Computed values

We ran LDA on InPtCe [#189] (+0.5% equibiaxial strain in (0001)) and found that its volume is 21.4 Å^3/atom.
When w-AlN (+1.2% equibiaxial strain in (0001)) is calculated with rev-vdW-DF2, the volume is 10.8 Å^3/atom. Experiment gives unstrained AlN (P63mc) a volume of 10.43 Å³/atom (diffraction).
When Cu2NiCo [#25] is calculated with EAM (force field), the volume is 11.5 Å^3/atom.
We ran PBEsol on Ca6CN2Te [P4/mmm] and found that its length of lattice vector a is 4.667 angstrom, its c is 9.374 angstrom, its mass per unit volume is 3.319 g/cm³ and its mean NN distance is 2.518 angstrom.
When pyrite-type ZnSe2 is calculated with PBE0@PBE, the computed minimum direct band gap is 2.457 eV.
When LuNbO4 [P-4m2] (at 12 GPa) is calculated with PBEsol (remark: doubtful), the volume is 10.3 Å^3/atom.
We ran r2SCAN on Cu3NiRu [#107] (-0.8% equibiaxial strain in (110)) and found that its length of lattice vector a is 2.529 angstrom, its c is 18.30 angstrom, its mass per unit volume is 9.944 g/cm³, its mean NN distance is 2.487 angstrom, its shortest Ni nearest-neighbour distance is 2.455 angstrom and its longest center-to-vertex distance in the Ni coordination polyhedron is 2.529 angstrom.
We ran MACE-MPA-0 (machine-learned potential) on Pb2MgSSe2 [Immm] and found that its formation energy from the elements is -0.75 eV per atom.
We ran PBE on Al2In3As2Sb3 [#44] (shear strain of +1.5% between the [010] and [100] directions) and found that its mean NN distance is 2.686 angstrom, its shortest As nearest-neighbour distance is 2.567 angstrom and its longest center-to-vertex distance in the As coordination polyhedron is 2.709 angstrom.
We ran PBEsol on ZnHg2MgSe4 [#115] and found that its total-energy difference E − E(ordered Pmm2) is -0.847 meV per atom.
We ran PET-OMAD-S+D3(BJ) (machine-learned potential) on Ga3AlLi4O8 [#1] (-2.4% equibiaxial strain in (001)) and found that its volume is 10.1 Å^3/atom.
We ran PBE+D3(BJ) on ZrSeTe [#160] (at the lattice parameters of MoSeTe) and found that its mean density of states in a window of roughly ±0.2 eV centred on E_F is 0.841 states/eV per atom and its mean magnitude of the group velocity on the Fermi surface is 3.256 10⁵ m/s.
When SnSi7C8 [#156] is calculated with r2SCAN, the lowest zone-centre optic mode frequency (negative when imaginary) is 80.75 cm-1, the mean clamped-ion dielectric constant is 6.948, the orientationally averaged refractive index in the long-wavelength limit is 2.636 and the Δn (n_e − n_o) is 0.079.
When SnGe [P63mc] is calculated with WC, the bulk elastic modulus is 53 GPa.
When GeSiO4 [#65] (at the lattice parameters of HfSiO4) is calculated with HSE06@PBE, the computed bandgap is 2.46 eV.
We ran r2SCAN on Al3PAsSb [P3m1] (remark: doubtful: it includes the strain energy of another functional's geometry) and found that its formation energy from the elements is -0.49 eV per atom.